{"compound": "polar orthorhombic (Pca21) ZrO2 with Mn on 3.12% of the cation sites and compensating vacancies on 1.56% of the O sites", "system": "stress-free, one quasi-random Zr31MnO63 cell", "method": "HSE06 hybrid DFT", "remark": "not checked against measurements", "unit-cell dimension a [Å]": 5.263, "cell parameter b [Å]": 5.056, "lattice parameter c [Å]": 5.096}
{"compound": "Nb3S6Sn", "space_group": "P63/mcm", "method": "r2SCAN meta-GGA", "length of lattice vector a [Å]": 5.825, "c [Å]": 14.491}
{"compound": "GeTeZr", "space_group": "P4/nmm", "measured": "a = 3.866, c = 8.599 Å (diffraction)", "method": "r2SCAN meta-GGA", "length of lattice vector a [Å]": 3.763, "c [Å]": 10.120}
{"compound": "ferroelectric orthorhombic phase of ZrO2 with 12.5% Ce on cation sites, the dopants filling neighbouring cation layers perpendicular to [010] one after another", "system": "stress-free, Zr28Ce4O64 cell", "method": "DFT (PBEsol)", "unit-cell dimension a [Å]": 5.285, "cell parameter b [Å]": 5.104, "lattice parameter c [Å]": 5.130}